DFT results

Calculations on TiC2O6 (C222) with DFT (PBEsol) yield a lowest optical phonon frequency at Γ (imaginary shown as negative) of -98.34 cm⁻¹.
Calculations on Cu3Ge (copper germanide) (P-6m2) (+1.5% (0001) biaxial strain) with DFT (PBE) yield a theoretical band-gap energy of 0.00 eV.
With DFT (PBEsol), we obtain for Hf2VN3 (P2/m) (-2.4% biaxial strain in the (001) plane) a theoretical band-gap energy of 0.00 eV.
With DFT (PBE), we obtain for MnFePd3Ni3 (Amm2) an electronic density of states near the Fermi level (within about 0.2 eV) of 0.701 states/eV per atom, a spin polarization near the Fermi level of -49.59 % and a maximum atom-resolved spin moment of 3.678 μ_B.
With DFT (PBE), we obtain for Zr3GeO8 (P2/m) a bulk modulus B of 196 GPa.
Calculations on CaZnAsI (P3m1) with PBE+D3(BJ) (remark: without LO-TO splitting) yield a highest-frequency Γ mode without LO–TO splitting of 273 cm⁻¹.
With r2SCAN meta-GGA, we obtain for ZrTi6N7 (C2/m) (+0.8% biaxial strain in the (001) plane) a longest Ti–neighbour distance in the first coordination sphere of 2.227 Å and an out-of-plane strain normal to (001) of -0.495 %.
Calculations on pyrochlore silver tantalate with PET-MAD-S 1.6+D3(BJ) (machine-learned potential) yield a bulk modulus B of 129 GPa.
With DFT-LDA, we obtain for Al3Ta3N8 (P-6) (remark: doubtful) a hole effective mass mh* harmonically averaged over directions of 1.397 m0.
With SCAN, we obtain for Ta4VC5 (R-3m) (remark: doubtful: it includes the strain energy of another functional's geometry) a formation energy per atom of -0.59 eV per atom.
With DFT (PBEsol), we obtain for TaSb2VO10 (Amm2) a longest Sb–neighbour distance in the first coordination sphere of 2.004 Å.
Calculations on SnGeSSe (Pmc21) with PW91 yield a hole effective mass mh* harmonically averaged over directions of 0.324 m0.
Calculations on WMoRu6 (P-6m2) (-1% (0001) biaxial strain) with DFT (PBEsol) yield a length of lattice vector a of 5.386 Å, a lattice parameter c of 4.343 Å, a calculated density of 13.48 g/cm^3, an average nearest-neighbor distance of 2.670 Å, a shortest Ru–neighbor distance in the first coordination shell of 2.669 Å and a longest Ru–neighbour distance in the first coordination sphere of 2.705 Å.
Experimentally, HgI2 (P42/nmc) has a band gap of 2.13 eV. Calculations on alpha-HgI2 (P42/nmc) with PBEsol0 yield a theoretical band-gap energy of 2.57 eV.
With revPBE+D3(BJ), we obtain for AuCd4 (Ccce) (remark: without LO-TO splitting) a highest-frequency Γ mode without LO–TO splitting of 161 cm⁻¹.
Calculations on SiSn (Cm) with DFT (PBE) yield a length of lattice vector a of 14.24 Å, a unit cell dimension b of 4.262 Å, a lattice parameter c of 10.48 Å, a calculated density of 4.396 g/cm^3, an average nearest-neighbor distance of 2.537 Å and a ∠(a, c) of the conventional cell of 119.3 degrees.
With DFT-LDA, we obtain for Zr2TiC3 (P-3m1) an electronic density of states near the Fermi level (within about 0.2 eV) of 0.151 states/eV per atom.
Calculations on KPdIn (F-43m) with MS2 yield an electronic density of states near the Fermi level (within about 0.2 eV) of 0.535 states/eV per atom.
Calculations on PbGe7 (P3m1) (+2% strain applied along the [0001] axis) with DFT (PBE) yield a length of lattice vector a of 4.153 Å, a lattice parameter c of 14.13 Å, a calculated density of 5.629 g/cm^3, an average nearest-neighbor distance of 2.552 Å, a shortest Pb–neighbor distance in the first coordination shell of 2.688 Å and a longest Pb–neighbour distance in the first coordination sphere of 2.796 Å.
Calculations on Hf2Si2PCl (P4mm) with DFT (PBE) yield a C44 of 80.37 GPa.
Calculations on HfSe (P-6m2) with DFT (PBEsol) yield an electronic density of states near the Fermi level (within about 0.2 eV) of 0.096 states/eV per atom.
Calculations on rutile vanadium dioxide with r2SCAN meta-GGA yield an electronic density of states near the Fermi level (within about 0.2 eV) of 0.436 states/eV per atom, a spin polarization near the Fermi level of 100 % and a maximum atom-resolved spin moment of 1.107 μ_B.
With r2SCAN meta-GGA, we obtain for CsLiCrO4 (F-43m) a bulk modulus B of 39 GPa.
Experiment gives unstrained GeS (Pnma) a smallest direct gap of 1.6 eV (single crystal, room-temperature absorption). With SCAN, we obtain for orthorhombic GeS (Pnma) (+3% biaxial strain in the (100) plane, other dimensions held) a theoretical smallest direct gap of 1.783 eV.
Calculations on CdCo5O6 (P3m1) (at 8 GPa) with DFT (PBEsol) yield a total magnetic moment per atom of 1.22 μB/atom.
Calculations on cubic perovskite strontium cobaltite (-1% (001) biaxial strain) with DFT (PBE) yield a theoretical band-gap energy of 0.00 eV.
Calculations on a 2D slab of HfS2 (hafnium disulfide) (same cell size and shape as HfSe2) with DFT (PBE) yield an electron affinity χ of 4.96 eV.
Calculations on AlBN2 (Pm) (+1.2% biaxial strain in the (001) plane) with rev-vdW-DF2 yield a length of lattice vector a of 3.171 Å, a unit cell dimension b of 2.828 Å, a lattice parameter c of 4.417 Å, a calculated density of 2.818 g/cm^3, an average nearest-neighbor distance of 1.541 Å and a shortest B–neighbor distance in the first coordination shell of 1.376 Å.
When HfO2 (P21/c) is measured, the highest zone-centre phonon is 773 cm⁻¹ (Raman scattering). Calculations on HfO2 (hafnium oxide) (Pbca) with revPBE (remark: without LO-TO splitting) yield a highest-frequency Γ mode without LO–TO splitting of 745 cm⁻¹.
With vdW-DF-cx, we obtain for Au2Ag3In3 (Pmm2) (-1.5% strain applied along the [100] axis) an electronic density of states near the Fermi level (within about 0.2 eV) of 0.261 states/eV per atom.
Calculations on TiTa2Si6 (C222) (-1% strain applied along the [010] axis) with PW91 yield a theoretical band-gap energy of 0.00 eV.
Experiment gives PbCl2 (Pnma) a volume of 25.91 Å³/atom (diffraction). With r2SCAN meta-GGA, we obtain for cotunnite (lead chloride) a V/N of 26.6 Å3/atom.